Compound	Symmetry	Case	Method	Remark	Result	measured
AgInSe2	R-3m	Cd substituting for Ag, 1 in 7	optB88-vdW	doubtful: it includes the strain energy of another functional's geometry	ΔE$_{sub}$ -0.97 eV	-
MnTe$_{4}$	P4/mcc	-	rev-vdW-DF2	not the ground state	net magnetization 0.57 μ_B/atom	-
Ga7P3As2Sb2	Cm	neutral Sb-on-P antisite (site 2 of 3), 42-atom cell	HISS	-	theoretical widest gap in the density of states around E$_{F}$ 0.537 eV; theoretical E$_{LUMO}$ − E$_{HOMO}$ 0.537 eV	-
CoCrCuS$_{4}$	P222	-	HSE06	doubtful	theoretical electronic band gap 0.20 eV	-
AlCu$_{4}$Sc	F-43m	-	LDA	-	density of states within about 0.4 eV of the Fermi energy 0.289 states/eV per atom	-
Cl$_{4}$CsCu$_{2}$Tl(100) surface	I222	11.1 Å thick layer	r2SCAN	-	E$_{surf}$ 0.10 J/m²	-
Cu$_{2}$Pt(001) surface	I4$_{1}$/amd	11.1 Å thick layer	PBEsol	-	work function Φ 5.38 eV	-
Ge$_{4}$La$_{4}$N$_{4}$Pd$_{3}$Pt	I-42m	-	PET-OMat-S (machine-learned potential)	-	ΔH$_{f}$ -0.97 eV atom⁻¹	-
ilmenite-type zinc tin trioxide	-	Co dopant on a Zn site, 7.14% Co doping	HSE06	-	theoretical widest gap in the density of states around E$_{F}$ 2.562 eV; theoretical E$_{LUMO}$ − E$_{HOMO}$ 2.562 eV; net spin magnetic moment per cell 3 μ_B; largest local spin magnetic moment μ$_{spin}$ 2.696 μ_B	undoped ZnSnO3 (R-3): optical gap = 3.7 eV (at an unstated temperature, by optical absorption)
Al$_{2}$MoO$_{9}$Sr$_{3}$	P-3m1	neutral Sr vacancy (site 2 of 2), 45-atom supercell, referenced to the pure elements	r2SCAN	-	defect formation energy 8.91 eV	-
Ga$_{2}$HfZr$_{2}$(100) surface	P4/mbm	3.6 Å thick layer	v2-sregTM	-	density of states within about 0.2 eV of the Fermi energy 1.800 states/eV per atom	-
Pt3ZnPbSb	Amm2	-	BLYP	doubtful: it includes the strain energy of another functional's geometry	enthalpy of mixing ΔH$_{mix}$ from the Cmcm end members Pt$_{3}$ZnSb$_{2}$ and Pt$_{3}$ZnPb$_{2}$ 3.035 meV atom⁻¹	-
ReWTaS6	Cm	-	HSE06+D3(BJ)	doubtful: it includes the strain energy of another functional's geometry	ΔH$_{f}$ -1.07 eV atom⁻¹	-
Cd$_{6}$S$_{5}$Se	P2/m	Br dopant on a Se site, 1 out of 4	r2SCAN+D4	-	ΔE$_{sub}$ -0.50 eV	-
V4AgS8	I-4m2	(001) surface, 14.4 Å film	r2SCAN	doubtful: the reference from which the result counts may be unsound	E$_{surf}$ -0.38 J/m²	-
Ir$_{7}$Rh$_{2}$(0001) surface	P-31m	13.2 Å thick layer	LDA	doubtful: it includes the strain energy of another functional's geometry	E$_{surf}$ 3.17 J/m²	-
AlGa$_{2}$Rh$_{4}$Y(10-10) surface	R-3m	6.2 Å thick layer	PBEsol	-	work function Φ 4.01 eV	-
Cd$_{3}$HgTe$_{4}$	P-4m2	-	r2SCANh	-	theoretical widest gap in the density of states around E$_{F}$ 1.154 eV; theoretical E$_{LUMO}$ − E$_{HOMO}$ 1.154 eV	Cd0.75Hg0.25Te (alloy, F-43m): optical gap = 1.15 eV (film, electrodeposited as x = 0.72, annealed at 300 C with Hg loss, optical absorption)
ZnCdSb2Te4Cl2	C2/m	-	HSE06	-	ΔH$_{f}$ -0.44 eV atom⁻¹	-
ferroelectric LiNbO3	R3c	Rh substituting for Nb, 1 in 8	HSE06	-	theoretical widest gap in the density of states around E$_{F}$ 1.485 eV; theoretical E$_{LUMO}$ − E$_{HOMO}$ 1.437 eV; net spin magnetic moment per cell 2 μ_B; largest local spin magnetic moment μ$_{spin}$ 1.101 μ_B	undoped LiNbO3 (R3c): band gap = 4.0 eV (approximate)
In$_{2}$NP	P3m1	neutral interstitial H atom, 36-atom supercell	r2SCAN	-	largest displacement of a host atom 0.648 Å	-
AsB$_{2}$Nb$_{4}$Sn	P-6m2	Mo dopant on a Nb site (site 1 of 2), 1 out of 16	HSEsol	-	density of states within about 0.4 eV of the Fermi energy 0.261 states/eV per atom	-
CuIrS$_{2}$	C2/m	-	HLE16	doubtful	effective mass of electrons 0.39 m0	-
HfO$_{6}$PtSr$_{2}$	C2/m	In dopant on a Hf site, 1 out of 4	MACE-MPA-0+D3(BJ) (machine-learned potential)	-	ΔE$_{sub}$ 7.12 eV	-